First-principles data

compound & space group & theory & result & experimental value \\
\hline
Ba$_{2}$SrCa$_{3}$As$_{6}$ & R32, no. 155 & DFT-HSE06 & ρ 4.210 g/cc; mean nearest-neighbour distance 2.848 angstrom; lattice parameter a 8.234 angstrom; unit-cell parameter c 18.78 angstrom; mean separation ⟨d⟩ between barium and its 6 closest neighbors 3.332 angstrom; mean separation ⟨d⟩ between strontium and its 6 closest neighbors 3.289 angstrom & - \\
Ca$_{4}$Bi$_{2}$O & I4/mmm, no. 139 & DFT-r2SCAN & ρ 5.309 g/cc; mean nearest-neighbour distance 2.714 angstrom; lattice parameter a 4.744 angstrom; unit-cell parameter c 16.52 angstrom; ⟨d$_{NN}$⟩ (Bi site, 9-fold coordination) 3.335 angstrom & a = 4.719 Å \\
Ag$_{3}$ScIn$_{2}$Te$_{6}$ & C2, no. 5 & DFT-r2SCAN & ρ 5.549 g/cc; mean nearest-neighbour distance 2.798 angstrom; lattice parameter a 14.56 angstrom; b-axis length 6.447 angstrom; unit-cell parameter c 9.187 angstrom; ∠(a, c) of the conventional cell 108.8 degrees & - \\
Pt$_{9}$MgAl$_{2}$ & P$\bar{3}$m1, no. 164 & DFT-PBEsol & ρ 17.30 g/cc; mean nearest-neighbour distance 2.717 angstrom; lattice parameter a 5.499 angstrom; unit-cell parameter c 6.723 angstrom; ⟨d$_{NN}$⟩ (Mg site, 12-fold coordination) 2.760 angstrom & - \\
KNaSe & F$\bar{4}$3m, no. 216 & DFT-PBEsol & ρ 2.463 g/cc; mean nearest-neighbour distance 3.137 angstrom; mean separation ⟨d⟩ between sodium and its 4 closest neighbors 3.137 angstrom; mean separation ⟨d⟩ between potassium and its 4 closest neighbors 3.137 angstrom & - \\
ordered BaTeSe$_{0.5}$S$_{1.5}$ & Fmm2, no. 42 & DFT-r2SCAN & ρ 4.974 g/cc; mean nearest-neighbour distance 2.834 angstrom; lattice parameter a 10.46 angstrom; b-axis length 10.53 angstrom; unit-cell parameter c 8.540 angstrom; mean separation ⟨d⟩ between selenium and its 2 closest neighbors 2.763 angstrom & - \\
ordered InAs$_{0.8}$Sb$_{0.2}$ & R3m, no. 160 & DFT-r2SCAN & ρ 5.546 g/cc; mean nearest-neighbour distance 2.660 angstrom; lattice parameter a 4.383 angstrom; unit-cell parameter c 53.74 angstrom; ⟨d$_{NN}$⟩ (As site, 4-fold coordination) 2.664 angstrom & - \\
Sr$_{2}$ThLi$_{2}$Te$_{5}$ & C2/m, no. 12 & DFT-r2SCAN & ρ 5.364 g/cc; mean nearest-neighbour distance 2.987 angstrom; lattice parameter a 15.04 angstrom; b-axis length 4.503 angstrom; unit-cell parameter c 11.26 angstrom; ∠(a, c) of the conventional cell 120.7 degrees & - \\